Computed values

Formula; Symmetry; experiment; Theory; Cell volume per atom [Å3/atom]
C₆H₇NO₃S; P2₁/c; volume = 9.46 Å³/atom (120 K, diffraction); r2SCAN+rVV10; 9.2
CsNpTe₂; P6₃/mmc; -; r2SCAN+rVV10; 40.9
Mg2PBr; R-3m; -; r2SCAN; 21.6
Ta₂NiSi₂; C2/m; -; r2SCAN; 14.0
La₂Pd₃Sn₄Ge; P-4m2; -; r2SCAN; 23.2
LaGaTiO₅; C2/c; -; r2SCAN; 12.8
Rb₂Na₂CdP₂; R-3m; -; r2SCAN+rVV10; 32.9
KHgCrF₆; P-31c; -; r2SCAN+U; 16.8